Calculated properties

| Compound | Space group | System | experiment | Functional | Remark | Cell volume per atom [A^3/atom] |
|---|---|---|---|---|---|---|
| HfMoN$_2$ | Pmmn, no. 59 | - | - | r²SCAN | - | 11 |
| RuAg | Pmma | - | - | LDA | - | 15 |
| ordered Si$_{0.5}$Ge$_{0.5}$ | P3m1, no. 156 | external pressure of 1.5 GPa | - | GGA-PBEsol | - | 21 |
| Ti$_2$VAu | P4/mmm, no. 123 | - | - | WC | - | 16 |
| MnFe$_2$Al$_3$ | Cmmm, no. 65 | - | - | HSE | doubtful | 17 |
| BaSn$_2$S$_3$ | I4/mmm, no. 139 | - | BaSn2S3 (P21/m): volume 26.70 Å³/atom (diffraction) | r²SCAN | - | 28 |
| Ag$_2$HfBr$_4$Cl$_2$ | C2/m, no. 12 | - | - | r2SCAN+rVV10 | - | 27 |
| SrCa3S4 | Cmmm | - | - | r²SCAN | - | 24 |
| SnPbSi$_2$Te$_6$ | P312, no. 149 | - | - | rVV10 | - | 33 |
| BaSrSi | Pnma, no. 62 | - | - | LDA | - | 33 |
| CeCuOS | P4/nmm, no. 129 | - | volume 16.06 Å³/atom (diffraction) | r²SCAN | - | 16 |
| Rh$_2$CuSi | Fm$\bar{3}$m, no. 225 | - | - | HSE | - | 12 |
| B5Bi2As2Sb | R3m | -1% biaxial strain in the (0001) plane | - | MACE-MPA-0 (machine-learned potential) | - | 17 |
| MgLaPt | P4/nmm | - | - | r²SCAN | - | 24 |
| 1T-SiTe2 | P-3m1 | - | - | HSEsol+SOC | - | 27 |
| Mg6ZrS8 | Fm-3m | - | - | GGA-PBEsol | - | 19 |
| RhSi$_2$ | I4/mcm, no. 140 | - | - | vdW-DF3-opt1 | - | 14 |
| Cd5S2Se2Te | R3m | - | - | r2SCAN+D3(BJ) | - | 28 |
| ordered Mg$_{0.75}$Zn$_{0.25}$S$_{0.5}$Se$_{0.5}$ | R3m, no. 160 | - | - | r2SCAN+D3(BJ) | - | 23 |
| Ta$_4$Pt | Fmmm, no. 69 | - | - | GGA-PBEsol | - | 17 |
| ordered Si$_{0.75}$Ge$_{0.25}$O$_2$ | R$\bar{3}$, no. 148 | - | - | r²SCAN | - | 8 |
| NiAl$_2$ | Fm$\bar{3}$m, no. 225 | - | - | GGA-PBEsol | - | 15 |
| TaPd | P4/nmm, no. 129 | - | - | EAM (force field) | doubtful: it relaxed to a cell whose proportions differ from the given one's by over 8% | 17 |
| HgGa$_2$Se$_4$ | P$\bar{4}$2m, no. 111 | - | - | r2SCAN+D3(BJ) | - | 26 |